Calculated properties

formula, space group, experiment, method, bulk modulus [GPa]
tetragonal GaMg6LiO8, P4/mmm, -, DFT-r2SCAN, 163
monoclinic NiKP2O7, P2_1/c, -, DFT-r2SCAN, 64
rhombohedral Bi2PbAg2Ba4Po2Te4, R-3m, -, r2SCAN+rVV10, 36
tetragonal VIr2O6, P4_2/mnm, -, DFT-r2SCAN, 283
hexagonal CrB2, P6_3/mmc, CrB2 (P6/mmm): bulk modulus 228 GPa, DFT-r2SCAN, 287
tetragonal PdNi, P4/nmm, -, DFT-r2SCAN, 195
monoclinic VNbO5, C2/m, -, DFT-r2SCAN, 108
tetragonal Pt2IrFe, I4/mmm, -, DFT-r2SCAN, 257
Mn2Pd, Cmcm, -, DFT-r2SCAN, 111
monoclinic FeLiP2O7, C2, -, r2SCAN+U, 56
cubic HgCuSbSe3, P2_13, -, r2SCAN+rVV10, 21
Ti2PdIn, I4/mmm, -, DFT-PBEsol, 138